DFT results

Compound & Space group & System & lab value & Functional & Remark & Result \\
\hline
CdZnSe2 & P3m1 & (11-20) surface, 10.3 Å film & - & PET-MAD-S 1.6 (machine-learned potential) & - & surface energy per unit area 0.3 J/m^2 \\
ZnCd2Hg3S3Te3(010) & Cm & 19.5 Å film & - & HSE06 & - & calculated E_g 0.9 eV \\
low quartz (silica) & - & (0001) face, 9.2 Å film & bulk SiO2 (P42/mnm): optical gap 8.75 eV (single crystal, 290 K, optical absorption threshold) & HSE03 & - & calculated minimum direct band gap 4.982 eV \\
TiW2(100) & Fmmm & 6.3 Å film & - & PBEsol & - & N(E) within ~0.2 eV of E_F 1.276 states/eV per atom \\
Mn2Fe3 & Immm & - & - & PET-OMat-S (machine-learned potential) & - & G_H 77.82 GPa; modulus of elasticity (Hill average) 199.2 GPa \\
Ruddlesden-Popper barium orthoplumbate & I4/mmm & - & - & PBE+D3 & doubtful: it includes the strain energy of another functional's geometry & heat of formation -2.1 eV/atom \\
rhombohedral lanthanum oxyfluoride(0001) & - & 6.7 Å film & - & HSE06@PBE & - & calculated minimum direct band gap 6.197 eV \\
AlVTe4 & P2/m & two-dimensional crystal, 1 layer & - & PBE+D3(BJ) & - & heat of formation -0.1 eV/atom \\
W & Im-3m & (111) surface, 5.5 Å film & work function 4.38 eV ((111) face, thermionic) & PBE & - & WF 3.8 eV \\
ZnS (zinc sulfide) & P3m1 & In dopant on a Zn site, 1 in 18 & - & PBE & - & largest on-site spin moment 0.240 Bohr magnetons \\
InTe & Fm-3m & - & a = 6.18 Å (cubic rocksalt, 300 K, powder X-ray diffraction); InTe (tetragonal, I4/mcm): density 6.29 g/cm³ & PBE & - & lattice parameter a 6.281 Å; ρ 6.499 g/cc; mean nearest-neighbour (NN) spacing 3.140 Å; shortest nearest-neighbor distance 3.140 Å \\
Hf2ZrCN2 & P-3m1 & neutral vacant N site, 24-atom cell, from the pure elements & - & PBEsol & - & ΔE_f 3.5 eV \\
CuPt-ordered InP0.5As0.5 & - & neutral In on the P site, 28-atom cell, from the pure elements & - & r²SCAN & - & ΔE_f 2.6 eV \\
NiAs-type VP & P63/mmc & (10-10) surface, 5.4 Å film & - & MS2 & - & WF 4.9 eV \\
Rb3Ge3BrCl2I6 & Cm & - & - & MACE-MPA-0 (machine-learned potential) & - & frequency of the highest optical mode at Γ in the computed cell 289.7 1/cm \\
ordered Ge1.5Sn1.5N4 & P-6 & Al dopant on a Ge site, 1 in 6 & - & PBEsol & doubtful & total magnetic moment per cell 0.063 Bohr magnetons; largest on-site spin moment 0.010 Bohr magnetons \\